Calculated properties

formula; space group; theory; magnetic moment [μB per atom]; experiment
V2S3; P21/m; DFT-r2SCAN; 0.0; -
Sr2Ni3; P-3m1; r2SCAN+rVV10; 0.1; -
half-Heusler BiPdYb; -; r2SCAN+rVV10; 0.0; -
Ir4Sr7O19; P-1; DFT-r2SCAN; 0.0; -
Bi2Eu3S4F4; I4/mmm; r2SCAN+rVV10; 1.6; saturation moment per atom 1.291 μB (polycrystal, saturation value of a Brillouin fit to M(H) at 5 K)
Cr3CAs; Cmcm; DFT-r2SCAN; 0.6; -
PdMnTe2; R3m; r2SCAN+rVV10; 0.9; -
MnCoTe2; P-4m2; r2SCAN+rVV10; 0.0; -
V3O5F; Pmn21; DFT-r2SCAN; 0.4; -
α-Cu2P2O7; C2/c; DFT-r2SCAN; 0.0; -
Rh3Ba8S; R-3m; r2SCAN+rVV10; 0.2; -
3R-NbS2; -; r2SCAN+rVV10; 0.0; -